DFT results

GW (G₀W₀@PBE) gives cubic BaTiO₃ (Pm-3m) (at 3 GPa) a theoretical smallest direct gap of 3.198 eV. As measured, BaTiO3 (Pm-3m) at ambient pressure has a band gap of 3.41 eV (thermal gap from high-temperature equilibrium conductivity (above 600 C), conductivity minimum vs PO2).
r²SCAN predicts that AgPO₃ (R3m) has an effective mass of electrons of 0.45 m_e.
GGA-PBEsol predicts that Ti3C2Si (P63/mmc) has an a-axis lattice constant of 3.042 angstrom, a lattice parameter c of 17.58 angstrom, a crystal density of 4.615 g/cc and a mean nearest-neighbor separation of 2.190 angstrom. Measurements on Ti3C2Si (P63/mmc) find a = 3.067 Å and a density of 4.53 g/cm³ (theoretical (X-ray) density).
SevenNet-l3i5 (machine-learned potential) predicts that Ti₂Ga₂SnGe (P4mm) has a lowest Γ-point phonon frequency excluding acoustic modes (imaginary reported as negative) of 76.40 1/cm.
GGA-PBE predicts that La4AgHgCu2Sb8 (I-42m) (-1% uniaxial strain along [001]) has an a-axis lattice constant of 6.309 angstrom, a lattice parameter c of 21.11 angstrom, a crystal density of 7.766 g/cc, a mean nearest-neighbor separation of 3.027 angstrom, a shortest Cu–X distance (X in the first shell) of 2.846 angstrom and a longest Cu bond length in the first coordination shell of 3.528 angstrom.
MACE-MPA-0+D3(BJ) (machine-learned potential) predicts that ordered In₀.₈₇₅Al₀.₁₂₅N (Cm) has a VRH shear modulus G of 56.31 GPa, a polycrystalline Young's modulus (Hill) of 147.6 GPa, a Poisson's ratio (Hill) of 0.311, a H_V (empirical estimate) of 8.503 GPa, an aggregate compressional wave velocity V_P of 5.607 km/s and an aggregate shear-wave velocity V_S of 2.937 km/s.
SCAN gives Li2ZrF6 (P-31m) (+1% biaxial strain in the (0001) plane) an atomic volume of 11 Å3/atom. When unstrained Li2ZrF6 (P-31m) is measured, the volume is 11.09 Å³/atom (diffraction).
GGA-PBEsol gives 4H-SiC (P63mc) (+0.8% uniaxial strain along [1-100]) a lowest Γ-point phonon frequency excluding acoustic modes (imaginary reported as negative) of 187.7 1/cm and an average high-frequency dielectric constant of 7.209. Experiment gives unstrained SiC (4H, P63mc) an electronic permittivity of 6.56 (in the basal plane).
PET-OMat-S (machine-learned potential) predicts that Co₂Ni₂SiGe (Pm) (+1.5% axial strain along [001] at fixed cross-section) has a strain-induced change in total energy of 2.337 meV/atom and a uniaxial stress (tension positive) of 4.312 GPa.
r²SCAN predicts that ordered Ga₀.₅Al₀.₅P (P3m1) (uniaxial [0001] strain of -1.6%) (remark: without LO-TO splitting) has a highest phonon wavenumber at q = 0 (without LO–TO splitting) of 446 1/cm.
r²SCAN predicts that BaHfInSi₂ (Cmmm) (at 1 GPa) has a DOS within ~0.2 eV of E_F of 0.349 states/eV per atom.
revPBE+D3 gives simple cubic Bi a K_0 of 55 GPa. As measured, Bi (R-3m) has a bulk modulus of 32.6 GPa.